DFT results

GGA-PBEsol run on Cu3Ni3Li2 (R-3m), 2 + 2 superlattice finished: magnetization M = 0.09 μB per atom
PET-OMat-S (machine-learned potential) run on Co₃MoNb₂Ti₂ (No. 123), 4 + 4 superlattice finished: elastic modulus C44 = 44.92 GPa, VRH Poisson's ratio = 0.362, polycrystalline longitudinal sound velocity = 5.486 km/s, vt (polycrystal) = 2.555 km/s, Debye temperature from elastic constants = 350.3 K
GGA-PBEsol run on Ag3Au3Sn2 (Pmn21), 2 + 2 superlattice finished: formation energy from the elements = -0.05 eV per atom
r2SCAN+rVV10 run on SnNiLaN (No. 129) finished: formation energy from the elements = -0.80 eV per atom
vdW-DF2 run on PtCsFrH₂ (No. 123), 2 + 2 superlattice finished: formation energy from the elements = -0.43 eV per atom
RPA@r2SCAN run on B2AsP (Pmc21) finished: formation energy from the elements = -0.31 eV per atom
r²SCAN run on CoSiGe (No. 127), 1 + 1 superlattice finished: atomic volume = 12.8 A^3/atom
WC run on Ti₃Sb (No. 63) finished: atomic volume = 17.1 A^3/atom [experiment: Ti3Sb (Pm-3n): volume 17.76 Å³/atom (diffraction)]
GGA-PBEsol run on Sb2S2Te, sheet, two layers, parallel, S over Te finished: ionization potential = 5.71 eV
GGA-PBEsol run on Sc₆AsPS₄ (No. 59), 2 + 2 superlattice finished: density of states within about 0.4 eV of the Fermi energy = 0.421 states/eV per atom
HSE run on Pb2SeS (R-3m), 2 + 2 superlattice finished: atomic volume = 27.9 A^3/atom
GGA-PBEsol run on ScSb (scandium antimonide) (No. 194) finished: formation energy from the elements = -0.97 eV per atom [experiment: ScSb (Fm-3m): formation enthalpy -224 kJ/mol, or -1.161 eV/atom (298 K, direct synthesis calorimetry)]
GGA-PBEsol run on FeCoRuGe (F-43m), 1 + 1 superlattice finished: atomic volume = 12.2 A^3/atom
GFN1-xTB (tight binding) run on Nb2S3 (P21/m) (remark: doubtful: the cell's symmetry or starting geometry may have kept it from a lower structure) finished: density of states within about 0.4 eV of the Fermi energy = 1.011 states/eV per atom
GGA-PBEsol run on PbPd₃ (No. 221) finished: atomic volume = 16.4 A^3/atom [experiment: volume 16.16 Å³/atom (diffraction)]
r²SCAN run on AlLaSe₂ (No. 6) finished: hole conductivity effective mass (directional harmonic mean) = 0.259 mₑ, modulus of rigidity (Hill average) = 39.26 GPa, Young's modulus E in the Hill approximation = 96.96 GPa, VRH Poisson's ratio = 0.235, polycrystalline longitudinal sound velocity = 4.584 km/s, vt (polycrystal) = 2.698 km/s
LDA run on AgCuTh₂AsPO₂ (No. 25), 1 + 1 superlattice finished: reflectivity at 589 nm = 46.88 %, RI at 589 nm = 4.460, absorption index k at 589 nm = 1.941, RI at 193 nm = 2.109, absorption index k at 193 nm = 1.817
r²SCAN run on Ni₂Rh₄WTa (No. 38), 1 + 1 superlattice finished: crystal density = 13.74 g/cc, average nearest-neighbor distance ⟨dNN⟩ = 2.631 Å, unit cell dimension a = 4.291 Å, cell length b = 5.410 Å, cell length c = 9.305 Å, average distance between Ta and its 12 nearest neighbours = 2.679 Å
GLLB-SC run on SnPbMg2Se2Te2 (P3m1), 1 + 1 superlattice finished: hole conductivity effective mass (directional harmonic mean) = 0.591 mₑ
EAM (force field) run on Cu₃PtMg₂ (No. 166) (remark: doubtful: it relaxed to a cell whose proportions differ from the given one's by over 8%) finished: bulk modulus = 103 GPa
PET-OMAD-S (machine-learned potential) run on Sr4CdInSi2 (Pmm2), 2 + 2 superlattice finished: atomic volume = 30.6 A^3/atom
AM05 run on In₃AgSb₂Se₂ (No. 115) (remark: doubtful: it includes the strain energy of another functional's geometry) finished: formation energy from the elements = -0.22 eV per atom
rVV10 run on BSe, sheet, two layers, parallel, Se over Se finished: binding energy per unit area between the two layers = 0.263 J/m²
r²SCAN run on Fe₂W₂ScLa (No. 53), 2 + 2 superlattice (remark: doubtful: it relaxed to a cell whose proportions differ from the given one's by over 8%) finished: atomic volume = 18.2 A^3/atom